DFT-PBEsol gives V3MoSi2Ge2 (Pmm2) a bulk modulus B of 181 GPa.
MACE-MPA-0 (machine-learned potential) predicts that rhombohedral Hf₃PtS₇Te (R3m, No. 160) has a bulk modulus B of 45 GPa.
Stillinger-Weber (force field) gives rhombohedral ordered Cd₀.₂₅Zn₀.₇₅Se₀.₇₅Te₀.₂₅ (R3m, No. 160) a bulk modulus B of 65 GPa.
DFT-PBEsol predicts that monoclinic GaAl₆Sb₃As₄ (C2/m, No. 12) has a bulk modulus B of 74 GPa.
In the lab, Li2O (Fm-3m) shows a bulk modulus of 82 GPa (300 K, from elastic constants by inelastic neutron scattering). DFT-PBEsol predicts that cubic lithia (Li₂O) (Fm3̄m, No. 225) has a bulk modulus B of 83 GPa.
DFT (r2SCAN) predicts that monoclinic CaLaZnSbO₆ (Cm, No. 8) has a bulk modulus B of 151 GPa.
DFT-PBEsol gives rhombohedral ordered ZnSe₀.₆Te₀.₄ (R3m, No. 160) a bulk modulus B of 58 GPa.
DFT (r2SCAN) gives tetragonal In₃SbSe₂ (I4/mmm, No. 139) a bulk modulus B of 56 GPa.
DFT-PBEsol gives hexagonal Ta₄SnC₂As (P6̄m2, No. 187) a bulk modulus B of 205 GPa.
DFT-PBEsol predicts that hexagonal LiBa₂AgBi₂ intermetallic (P6̄m2, No. 187) has a bulk modulus B of 35 GPa.
DFT-PBEsol predicts that cubic scandium platinum phosphide ScPtP (F4̄3m, No. 216) has a bulk modulus B of 143 GPa.
hybrid DFT (HSE06) gives VIr2Zn (P4/mmm) a bulk modulus B of 231 GPa.
PET-OMat-S (machine-learned potential) predicts that orthorhombic NiCu₂Sn intermetallic (Amm2, No. 38) has a bulk modulus B of 126 GPa.
DFT-PBEsol gives rhombohedral lithium bismuth telluride LiBiTe₂ (R3̄m, No. 166) a bulk modulus B of 34 GPa.
PET-OMAD-S (machine-learned potential) gives LaYZn2In2 (P-3m1) a bulk modulus B of 62 GPa.
DFT-PBEsol gives rhombohedral strontium gold arsenide Sr₂AuAs (R3̄m, No. 166) a bulk modulus B of 31 GPa.